Crystal; Symmetry; System; experiment; Functional; Remark; Result
Fe3Co7; C2/m; (101) surface plane; -; r2SCAN; -; vacuum work function 4.85 eV
Ag2GeS3; Cmc21; -; smallest direct gap = 2.13 eV (powder, UV-vis diffuse reflectance), band gap = 1.98 eV (optical absorption edge), density = 4.828 g/cm³ (orthorhombic, calculated from lattice parameters, X-ray); HSE06; -; "calculated Eg (direct) 1.86 eV; calculated band gap including spin-orbit coupling 1.68 eV; calculated density 4.69 g cm⁻³; E_compound − E_competing phases -8 meV/atom"
Hf5ZrN5; C2/m; dilute solid solution of platinum; -; r2SCAN; -; "Hf-site substitutional solution enthalpy of Pt 1.91 eV; solution energy of Pt on the Hf site at saturation 4.17 eV; volume change per Pt atom substituting for Hf 5.0 Å3"
TlV4O10; C2/m; -; -; r2SCAN; -; calculated E_gap 0.08 eV
α-vanadium(V) oxide; -; (001) surface plane; -; r2SCAN+U; -; specific surface energy 0.13 J/m2
Si2ON2 (disilicon dinitride oxide); Cmc21; -; -; DD-r2SCANH; -; difference between the lowest direct and fundamental band gaps (E_dir − Eg) in DD-r2SCANH 0.00 eV
PtSnTe; Pca21; -; -; r2SCAN+rVV10; -; "calculated density 10.59 g cm⁻³; E_compound − E_competing phases -100 meV/atom; atomization energy per atom 4.61 eV per atom"
Pd4Au3Zn; P4/mmm; (110) surface; -; r2SCAN; -; r2SCAN E_ads(H2S, molecular) -0.83 eV
Sc2I3; C2/m; -; -; vdW-DF3-opt2; -; average volume per atom 33.5 Å³/atom
LaAuO2; P63/mmc; -; -; HSE06; -; net magnetization 0.00 Bohr magnetons per atom
Hg2CdTe3; Cc; C at an interstitial site; -; r2SCAN+rVV10; -; "C binding energy (one added atom) -4.90 eV; relaxation volume Ω_rel of an interstitial carbon atom -4.3 Å3; net spin moment change of the simulation cell after inserting one carbon atom 0.00 Bohr magnetons"
Ta3SiC2; P63/mmc; I at an interstitial site; -; r2SCAN; with one Si atom pushed out of its site, sensitive to the k-mesh, with the framework broken; I binding energy (one added atom) -5.10 eV
Ca2Pb3O8; C2/m; -; -; DD-r2SCANH with spin-orbit coupling; -; difference between the lowest direct and fundamental band gaps (E_dir − Eg) in DD-r2SCANH 0.18 eV
Co4Pt; I4/m; -; -; r2SCAN+rVV10; -; calculated E_gap 0.00 eV
Mg4PdGa; F-43m; -; -; r2SCAN; -; average volume per atom 19.2 Å³/atom
monoclinic chromium(III) bromide; -; -; -; r2SCAN+rVV10; -; "interlayer slip barrier per unit area 1.03 meV Å⁻²; sliding energy barrier (higher value if there are two interlayer gaps) 1.03 meV Å⁻²"
Nd8AlCr7O24; P-1; -; -; r2SCAN+U; 4f moments left out; "largest site-resolved magnetic moment 2.38 Bohr magnetons; magnetization 0.08 T; energy by which FM order is favored over the best competing order -43 meV per magnetic atom"
half-Heusler MgNiBi; -; (110) surface plane, sites: 2; -; RPA, on RPBE's structures; -; RPA adsorption energy of CO -1.43 eV
Ti2ZnIn; P4/mmm; -; -; r2SCAN; -; "calculated density 6.60 g cm⁻³; E_compound − E_competing phases -14 meV/atom; atomization energy per atom 3.59 eV per atom; DOS at EF 0.26 per eV per atom"
MgGa2GeN4; Pmn21; -; -; r2SCAN+rVV10; -; formation energy from the elements -0.74 eV per atom
Ti15SnS32; R-3m; -; -; r2SCANh; -; net magnetization 0.00 Bohr magnetons per atom
BaMgO2; P3121; (10-10) surface plane; -; r2SCAN; -; specific surface energy 1.05 J/m2
Li3ScI6; C2; -; -; r2SCAN+rVV10; -; formation energy from the elements -1.39 eV per atom
ordered Mg0.5Cd0.5Te; P-4m2; -; -; r2SCAN+rVV10; -; "particle elongation (Gibbs–Wulff construction) 1; equilibrium morphology flatness 1.05; fraction of the Wulff shape covered by the predominant {hkl} family 61 %; weighted surface energy of the Wulff shape 0.42 J/m2; formation energy of a 5-nanometer particle -0.652 eV per atom; sphericity Ψ of the equilibrium particle shape 0.91"